Q: What does MACE-MPA-0 (machine-learned potential) give for trigonal Ba3 Ca1 O9 Sn2 [P-3m1] (biaxially strained by -2% in the (10-10) plane)?
A: The E(ε) − E(0) is 6.726 meV/atom and the average of the two in-plane principal stresses (tension taken as positive) is -3.457 GPa.

Task: estimate the DFT-PBEsol result for tetragonal Ge1 Re8 [I4/mmm].
Answer: C33 466.9 GPa, C44 181.2 GPa, Voigt-Reuss-Hill Poisson ratio ν_VRH 0.341, longitudinal wave speed cL in a polycrystal 4.854 km s⁻¹, transverse acoustic velocity vT in polycrystalline form 2.383 km s⁻¹ and Debye temperature derived from elastic moduli 325.4 K

Q: What does DFT-HSE06 give for rhombohedral As3 Bi3 In7 N1 [R3m]?
A: The calculated energy gap is 0.00 eV.

Task: estimate the MS0 result for tetragonal In1 Mo6 Si1 [P4/mmm].
Answer: electronic density of states near the Fermi level (within about 0.2 eV) 0.815 states/eV per atom

Task: estimate the DFT-PBEsol result for orthorhombic Ir1 Mn2 O4 [Imma] (46% unlike-species pairs, Imma ordering) (remark: not the ground state).
Answer: magnetization M 1.29 μ_B/atom

Q: What does DFT-HSE06 give for Ca6MoW3O18 [R3]?
A: The calculated energy gap is 4.58 eV.

Q: What does MACE-MPA-0 (machine-learned potential) give for Pb4Cu4TeSSe4 [P-1]?
A: The bulk modulus is 38 GPa.

Task: estimate the DFT-r2SCAN result for trigonal Ag2 Sr1 Te2 [P-3m1].
Answer: formation energy -0.87 eV atom⁻¹

Task: estimate the DFT-PBEsol result for rhombohedral ordered In0.5Al0.5Te [R-3m].
Answer: electronic density of states near the Fermi level (within about 0.2 eV) 0.298 states/eV per atom, average band velocity magnitude at EF 6.897 10⁵ m/s, isotropic shear modulus μ (Hill approximation) 18.22 GPa, isotropic Young's modulus in the Voigt–Reuss–Hill (VRH) scheme 47.47 GPa, C11 75.93 GPa and C12 29.98 GPa

Q: What does SCAN give for monoclinic Al2 Cd1 O4 [P21/m]?
A: The calculated Eg^dir is 3.098 eV.

Q: What does DFT-r2SCAN give for tetragonal Co1 Ni5 Si3 [I-4m2]?
A: The formation energy is -0.36 eV atom⁻¹.

Task: estimate the DFT-r2SCAN result for purple plague (AuAl2) [Fm-3m] (biaxially strained by -1% in the (111) plane).
Answer: unit cell dimension a 5.985 Å, density 7.778 g/cm3, mean nearest-neighbour (NN) spacing 2.588 Å, distance from gold to the closest atom in its first coordination shell 2.588 Å, maximum distance from Au to its first-shell neighbors 2.603 Å and ε⊥ (normal to the (111) plane) 0.968 %
In the lab, unstrained AuAl2 (C1, Fm-3m) shows a density of 7.5 g/cm³. In the lab, unstrained AuAl2 (fluorite, Fm-3m) shows a = 6.012 Å.

Q: What does optB88-vdW give for tetragonal Cu9 Ge1 Hg2 [P4/mmm]?
A: The electronic density of states near the Fermi level (within about 0.4 eV) is 0.289 states/eV per atom.

Task: estimate the DFT-PBEsol result for monoclinic Ge2 Ni3 Pt1 Si2 [Pm].
Answer: electronic density of states near the Fermi level (within about 0.2 eV) 0.297 states/eV per atom

Q: What does DFT-HSE06 give for orthorhombic Mg1 Se2 Sn1 [Pmmn]?
A: The calculated energy gap is 1.33 eV.

Q: What does SevenNet-l3i5 (machine-learned potential) give for Au2GaAl2 [Cmc21] (remark: doubtful: it relaxed to a cell whose proportions differ from the given one's by over 8%)?
A: The lowest zone-center optical phonon frequency (negative if imaginary) is 23.36 cm^-1.

Q: What does MACE-MPA-0 (machine-learned potential) give for tetragonal In3 Mn2 Ni1 [P4/mmm]?
A: The isotropic shear modulus μ (Hill approximation) is 34.21 GPa, the isotropic Young's modulus in the Voigt–Reuss–Hill (VRH) scheme is 89.76 GPa, the C11 is 102.2 GPa, the C12 is 66.08 GPa, the C13 is 67.95 GPa and the C33 is 108.3 GPa.

Task: estimate the PBEsol+DMFT result for monoclinic Co3 Cu1 Pt3 [Cm] (+6.75% shear, axes [001] and [010]).
Answer: largest long-lived d-shell local moment in the paramagnetic state 1.342 μB, max. instantaneous d moment 1.791 μB and quasiparticle mass renormalization 2.906

Task: estimate the DFT-PBEsol result for orthorhombic Ag2 Cs2 Hf1 Se4 [C222].
Answer: Debye temperature derived from elastic moduli 163.0 K

Q: What does MACE-MPA-0 (machine-learned potential) give for rhombohedral C1 Si7 Sn8 [R3m] (remark: without LO-TO splitting)?
A: The ω_max(Γ) is 422 cm^-1.

Q: What does DFT-r2SCAN give for tetragonal Ag1 Ni2 Pt2 Ru3 [I4mm]?
A: The formation energy is 0.25 eV atom⁻¹.

Task: estimate the MACE-MPA-0 (machine-learned potential) result for orthorhombic Ba3 O7 Sn2 [Cmmm].
Answer: formation energy -2.34 eV atom⁻¹

Task: estimate the DD-PBE0 result for triclinic C18H10Cl2O2S2 [P-1] (under uniaxial strain of +1.5% in the [100] direction, other dimensions fixed).
Answer: calculated Eg^dir 2.985 eV
Measurements on unstrained C18H10Cl2O2S2 (P-1) find an optical gap of 2.08 eV (295 K, optical spectroscopy).

Task: estimate the DFT-PBEsol result for orthorhombic Al3 Ca4 Rh1 [Pmm2].
Answer: electronic density of states near the Fermi level (within about 0.2 eV) 0.593 states/eV per atom

Task: estimate the AM05+U result for tetragonal B1 Li1 N2 Zn1 [I-4m2].
Answer: lowest zone-center optical phonon frequency (negative if imaginary) 212.9 cm^-1, average high-frequency dielectric constant 3.659, isotropically averaged refractive index n(λ → ∞) 1.913 and optical birefringence (extraordinary minus ordinary) 0.299

Task: estimate the HISS result for FePt2Pd [Pmmm] (on the lattice of FePt2Ni).
Answer: electronic density of states near the Fermi level (within about 0.2 eV) 0.313 states/eV per atom, spin polarisation in the vicinity of the Fermi level -17.72 % and largest single-site spin moment (m_max) 3.734 μB

Task: estimate the MS1 result for Ga5P2AsSb2 [I-4m2].
Answer: volume per atom 24.2 Å3/atom

Q: What does r2SCAN+D4 give for C6H10N2O4 [Ibam] (at 3 GPa)?
A: The volume per atom is 7.2 Å3/atom.
Experimentally, C6H10N2O4 (Ibam) at ambient pressure has a volume of 8.17 Å³/atom (293 K, diffraction).

Q: What does DFT-PBEsol give for hexagonal Co1 Ga3 Ge2 Sc3 [P-62m]?
A: The lowest zone-center optical phonon frequency (negative if imaginary) is 128.6 cm^-1.

Q: What does r2SCAN+rVV10 give for CBr2Se4 [Pna21] (at 1.5 GPa)?
A: The volume per atom is 24.6 Å3/atom.
Experiment gives CBr2Se4 (Pna21) at ambient pressure a volume of 26.82 Å³/atom (diffraction).

Q: What does PET-OMAD-S (machine-learned potential) give for orthorhombic Al3 In5 P1 Sb7 [Pmm2]?
A: The volume per atom is 31.1 Å3/atom.

Q: What does DFT-PBEsol give for TiAsO4F [C2/m]?
A: The calculated Eg^dir is 3.132 eV.